Calculated properties

Formula & Space group & Case & Functional & Remark & Volume [Å³/atom] & experiment \\
\hline
rhombohedral Bi2Te3 & R-3m & +1.6% uniaxial strain along [0001] & r2SCAN+D3(BJ) & - & 35.3 & unstrained Bi2Te3 (R-3m): volume 33.87 Å³/atom (diffraction) \\
silver iodide AgI3 & R-3m, rhombohedral & at 3 GPa & r²SCAN & - & 35.3 & - \\
As1 Cu3 S4 & P-43m, cubic & biaxially strained by -2.4% in the (001) plane & BEEF-vdW & - & 18.9 & unstrained As1 Cu3 S4 (Pmn21): volume 18.37 Å³/atom (diffraction) \\
intermetallic PtNi2Cd4 & R-3m, rhombohedral & - & GGA-PBEsol & - & 18.5 & - \\
Ge1 Li1 Na1 O6 Te1 & R3, rhombohedral & - & GGA-PBEsol & - & 11.7 & - \\
lithium magnesium tin sulfide Li2MgSnS4 & I-4, tetragonal & - & HSE & - & 22.2 & - \\
Ge3 Si7 & Cm, monoclinic & - & GFN1-xTB (tight binding) & - & 22.7 & - \\
chalcopyrite MgSiP2 & - & under uniaxial strain of -4.5% in the [110] direction & r²SCAN & - & 20.5 & unstrained MgSiP2 (I-42d): volume 20.65 Å³/atom (diffraction) \\
2H-TaS2 & P63/mmc, hexagonal & - & optB88-vdW & - & 19.6 & volume 19.18 Å³/atom (diffraction) \\
Xe & P63/mmc & -1.2% biaxial strain in the (0001) plane & rVV10 & - & 53.2 & - \\
Ag3 As1 O4 & R3c, rhombohedral & under uniaxial strain of +0.5% in the [11-20] direction & r²SCAN & - & 14.5 & unstrained Ag3 As1 O4 (P-43n): volume 14.31 Å³/atom (diffraction) \\
intermetallic Fe3Co3Pt2Ni2 & Pm, monoclinic & - & EAM (force field) & doubtful: it relaxed to a cell whose proportions differ from the given one's by over 8% & 11.5 & - \\
intermetallic LaRuAuGa2 & P4/nmm, tetragonal & - & optPBE-vdW & - & 20.7 & - \\
NbMo & Cmmm & - & LDA & - & 16.0 & - \\
URh2Si2 & I4/mmm & +2.4% biaxial strain in the (110) plane & SevenNet-l3i5 (machine-learned potential) & - & 16.8 & unstrained URh2Si2 (I4/mmm): volume 16.08 Å³/atom (diffraction) \\
iron arsenide FeAs & I41md, tetragonal & - & r2SCAN+rVV10 & - & 14.6 & FeAs (Pnma): volume 13.81 Å³/atom (diffraction) \\
vanadium germanide VGe2 & Pnma, orthorhombic & - & PET-MAD-S 1.6 (machine-learned potential) & - & 15.1 & - \\
pyrite-type PbO2 & - & under uniaxial strain of +2% in the [111] direction & SevenNet-0 (machine-learned potential) & - & 13.7 & unstrained PbO2 (P42/mnm): volume 13.87 Å³/atom (diffraction) \\
Ca2 O8 Se1 W1 & P2/c, monoclinic & under uniaxial strain of +0.75% in the [100] direction & GGA-PBEsol & - & 12.6 & - \\
intermetallic CsKInBi & R3m, rhombohedral & - & GGA-PBEsol & - & 42.6 & - \\
Ni1 O6 S1 Sr1 & P312, trigonal & - & HSE & - & 11.3 & - \\
C10H2CuF12O4 & P-1, triclinic & at 1 GPa & rVV10 & - & 10.8 & C10H2CuF12O4 (P-1) at ambient pressure: volume 12.02 Å³/atom (100 K, diffraction) \\
MnBr3 & R-3 & spins alternating (10-10) planes & rev-vdW-DF2 & - & 27.1 & - \\
chromium iron cobalt boride Cr6FeCoB4 & Amm2, orthorhombic & biaxially strained by +1.6% in the (001) plane & PET-OMat-S (machine-learned potential) & - & 9.4 & - \\